Calculated properties

rVV10 gives monoclinic InAl2SeS2 [C2/m] a bulk modulus K of 27 GPa.
MACE-MPA-0 (machine-learned potential) predicts that Ta2TiVN4 [P4mm] has a bulk modulus K of 297 GPa.
DFT (PBEsol) predicts that orthorhombic AgRhGeS4 [Imma] has a bulk modulus K of 100 GPa.
DFT (PBEsol) predicts that cubic LuAgZn2 [Fm-3m] has a bulk modulus K of 93 GPa.
PET-OMat-S (machine-learned potential) predicts that tetragonal PdNi2Sn [P4/mmm] has a bulk modulus K of 158 GPa.
PET-OMAD-S (machine-learned potential) gives In2SeI4 [I4/mmm] a bulk modulus K of 16 GPa.
DFT (PBEsol) gives monoclinic LiO2Cl [C2/c] a bulk modulus K of 33 GPa.
SevenNet-0 (machine-learned potential) gives tetragonal AgGaSnO4 [I-4] a bulk modulus K of 54 GPa.
hybrid DFT (HSE06) gives rhombohedral Ti2Co3Al [R-3m] a bulk modulus K of 189 GPa.
PET-OMat-S (machine-learned potential) gives tetragonal SrGa2S4 (strontium thiogallate) [I422] a bulk modulus K of 35 GPa.
MACE-MPA-0 (machine-learned potential) predicts that SrCaMgPAs [Cmc21] has a bulk modulus K of 47 GPa.
SG4 gives cubic ordered Sr0.75Ca0.25S [Pm-3m] a bulk modulus K of 54 GPa.
DFT (LDA) predicts that Mg2Sc6O [Fm-3m] has a bulk modulus K of 71 GPa.
In the lab, YVO4 (I41/a) shows a bulk modulus of 138 GPa (powder, high-pressure XRD). DFT (PBEsol) gives scheelite-type yttrium orthovanadate [I41/a] a bulk modulus K of 154 GPa.
PET-OMAD-S (machine-learned potential) gives InGa4AsN3Sb [Cm] a bulk modulus K of 99 GPa.
DFT (PBEsol) predicts that CsPd2H [Fd-3m] has a bulk modulus K of 68 GPa.
Experimentally, KZnF3 (Pm-3m) has a bulk modulus of 79.97 GPa (perovskite, 295 K, adiabatic, ultrasonic pulse). AFQMC gives perovskite potassium zinc fluoride [Pm-3m] a bulk modulus K of 73 GPa.
DFT (PBEsol) gives rhombohedral In6AlAs6Sb [R3m] a bulk modulus K of 55 GPa.
DFT (PBEsol) gives ScZnPO [R-3m] a bulk modulus K of 114 GPa.
DFT (PBEsol) predicts that orthorhombic NbAgCo2Ni2 [Imm2] has a bulk modulus K of 222 GPa.
DFT (PBEsol) gives trigonal Ca3Fe2PbO9 [P-3m1] a bulk modulus K of 83 GPa.
SevenNet-l3i5 (machine-learned potential) predicts that tetragonal Ba2ZrS2Te2 [I4/mmm] has a bulk modulus K of 42 GPa.
DFT (PBEsol) predicts that cubic Mg4Te3O [P-43m] has a bulk modulus K of 48 GPa.
DFT (PBEsol) gives SrZn2O3 [Immm] a bulk modulus K of 130 GPa.
PET-OMAD-S (machine-learned potential) gives orthorhombic TiPdSi [Pnma] a bulk modulus K of 166 GPa.
hybrid DFT (HSE06) predicts that Sr3CaSn2O8 [Pm] has a bulk modulus K of 118 GPa.
hybrid DFT (HSE06) gives monoclinic Mg2Cd2Zn2Te5Se [C2] a bulk modulus K of 43 GPa.
hybrid DFT (HSE06) gives CaSc2Ni3 [P4/mmm] a bulk modulus K of 76 GPa.
MACE-MPA-0 (machine-learned potential) gives tetragonal Zr4NiRu [I422] a bulk modulus K of 123 GPa.
PET-OMat-S (machine-learned potential) gives tetragonal ordered RhNiAs0.5P0.5 [P4mm] a bulk modulus K of 207 GPa.
DFT (PBEsol) gives orthorhombic InBPAs [Pmm2] a bulk modulus K of 90 GPa.
DFT (PBEsol) predicts that monoclinic ordered Ba2Si0.5Ge0.5S2Se2 [Pm] has a bulk modulus K of 32 GPa.